* Mg8MoCd8Sn15As31Se in P1: r2SCAN+rVV10 formation energy per atom -0.27 eV/atom
* Zr4BC in Imma, (110) surface: DFT-r2SCAN work function φ 3.60 eV
* Li8OS3 in I4/mmm: DFT-HSE06 theoretical smallest direct band-gap energy Eg,dir 4.25 eV
* Ni2Ba3O6 in I4/mmm, #139: DFT-r2SCAN compression modulus 104 GPa
* SnAl7Cu24 in Pm-3m, #221: DFT-r2SCAN volume 12.3 Å³/atom
* Al3FeMnSi in Amm2, #38: DFT-r2SCAN formation energy per atom -0.24 eV/atom
* W2ZnSrNa8N8(100) surface in P1, #1: DFT-r2SCAN (remark: may be polar) surface formation energy 0.34 J/m2
* Ac2O3 in P42/nmc: DFT-HSE06 theoretical smallest direct band-gap energy Eg,dir 3.91 eV, mass per unit volume 8.20 g/cc, energy relative to competing phases 36 meV atom⁻¹ [measured: Ac2O3 (hexagonal, P-3m1): density 9.19 g/cm³ (293 K)]
* Ir4Ta3HfGe4 in P-43m, #215, spin-paired calculation: DFT-r2SCAN mass per unit volume 13.59 g/cc, cohesive energy 6.89 eV/atom, DOS at EF 0.678 per eV per atom
* Bi in P-3m1, #164, spin-paired calculation: r2SCAN+D4 volume 36.4 Å³/atom [measured: Bi (R-3m): volume 35.07 Å³/atom (78 K, diffraction)]
* Sn2AuPt in P-3m1, #164: r2SCAN+rVV10 total magnetic moment per atom 0.00 μB/atom
* MgPdBi in P63/mmc, (11-23) surface: r2SCAN+rVV10 (remark: perhaps lowered by a distortion) surface formation energy 0.50 J/m2
* LuLaS3 in Pnma, #62: r2SCAN+rVV10 volume 24.0 Å³/atom
* Co19Si8B4 in C2: DFT-r2SCAN largest atomic magnetic moment 1.11 μB, saturation magnetisation μ_0M_s 0.61 T, absolute DOS spin polarization at EF 5 %, energetic preference for ferromagnetism over the lowest-lying alternative ordering 23 meV per magnetic atom
* MoNb4Si3 in I4/mcm, #140: DFT-r2SCAN total magnetic moment per atom 0.00 μB/atom
* Sn3Al2Cd3As8 in P-42m, #111: r2SCAN+rVV10 formation energy per atom -0.25 eV/atom